We ran DFT (r2SCAN) on GaY2Si2 [C2/m] and found that its average volume per atom is 20.6 Å3/atom.
When MoLuO4Br [P-1] is calculated with DFT (r2SCAN), the average volume per atom is 17.2 Å3/atom.
We ran r2SCAN+rVV10 on Y8GeSb3Te4 [R-3m] and found that its average volume per atom is 28.8 Å3/atom.
We ran DFT (r2SCAN) on CuRh2Mo [I4/mmm] and found that its average volume per atom is 13.6 Å3/atom.
We ran r2SCAN+rVV10 on ThLiBr5 [C2/c] and found that its average volume per atom is 35.8 Å3/atom.
We ran DFT (r2SCAN) on Ta2CrSe4 [C2/m] and found that its average volume per atom is 19.8 Å3/atom.
We ran r2SCAN+rVV10 on Sn2UF8 [C2/m] and found that its average volume per atom is 14.3 Å3/atom.
When Al3Pd2Sc3 [P-62m] is calculated with DFT (r2SCAN), the average volume per atom is 18.5 Å3/atom.
When CsLi3N4O12 [R32] is calculated with DFT (r2SCAN), the average volume per atom is 12.3 Å3/atom.
We ran r2SCAN+U on PuPb2CsO6 [R3] and found that its average volume per atom is 20.0 Å3/atom.
When C4H16Ga2MnN4S4 [C2/c] is calculated with r2SCAN+rVV10, the average volume per atom is 10.5 Å3/atom. Experimentally, it has a volume of 10.94 Å³/atom (293 K, diffraction).
When Ag4Al5 [C2/m] is calculated with DFT (r2SCAN), the average volume per atom is 16.5 Å3/atom.
When InHf4C2Te [P-6m2] is calculated with DFT (r2SCAN), the average volume per atom is 17.6 Å3/atom.
We ran DFT (r2SCAN) on IrSc6Ge2 [P-62m] and found that its average volume per atom is 20.5 Å3/atom.
We ran DFT (r2SCAN) on Zn2Sc2Y [P4/mbm] and found that its average volume per atom is 21.7 Å3/atom.
We ran r2SCAN+rVV10 on C18H20Cl6N2Si2 [P-1] and found that its average volume per atom is 11.9 Å3/atom. In experiments on it, the volume is 12.98 Å³/atom (273 K, diffraction).